Computed values

Sr3MgO4 (P4/mmm) | r²SCAN | atomic volume: 15.6 A^3/atom
monoclinic In₂GaBN₄ (Cm), at 2 GPa | GGA-PBE | direction-averaged hole mass mh (harmonic mean): 0.197 mₑ
B2 ZnY | GGA-PBEsol | density: 5.873 g/cm³ | average distance from each atom to its closest neighbor: 3.049 Å | unit-cell parameter a: 3.520 Å | mean bond length between the Y site and its 8 nearest neighbours: 3.049 Å; vs measured: a = 3.56 Å (diffraction)
trigonal ordered W₀.₇₅Mo₀.₂₅S₀.₂₅Se₁.₇₅ (P3m1) | GFN1-xTB (tight binding) | me*: 0.69 mₑ
alpha-trizinc diphosphide, +2% biaxial strain in the (100) plane | mBJ | theoretical Eg^dir: 1.183 eV; vs measured: unstrained Zn3P2 (P42/nmc): band gap 1.5 eV
GeCrTe₃, 2D form | LDA | largest single-site spin moment (m_max): 2.774 Bohr magnetons
marcasite ruthenium diphosphide | GGA-PBE | me*: 0.66 mₑ
rhombohedral Ga₂SbBi (R3m), on the lattice of Al2SbBi | r2SCAN+SOC | electronic density of states at the Fermi level N(EF): 0.035 states/eV per atom
Sn₃S₄Se₂, 2D form, +0.75% uniaxial strain in its plane, at right angles to a shortest lattice vector | PBE+D3 | theoretical electronic band gap: 1.02 eV
tetragonal Tl₂HI (P4/mmm), at 1 GPa | GGA-PBEsol | atomic volume: 26.1 A^3/atom
tetragonal NbZrPb₂O₆ (P4/mmm), +3% uniaxial strain along [001] | PET-OMAD-S (machine-learned potential) | atomic volume: 13.9 A^3/atom
SnSi2O6 (C222), at 2.5 GPa | SCAN | atomic volume: 15.6 A^3/atom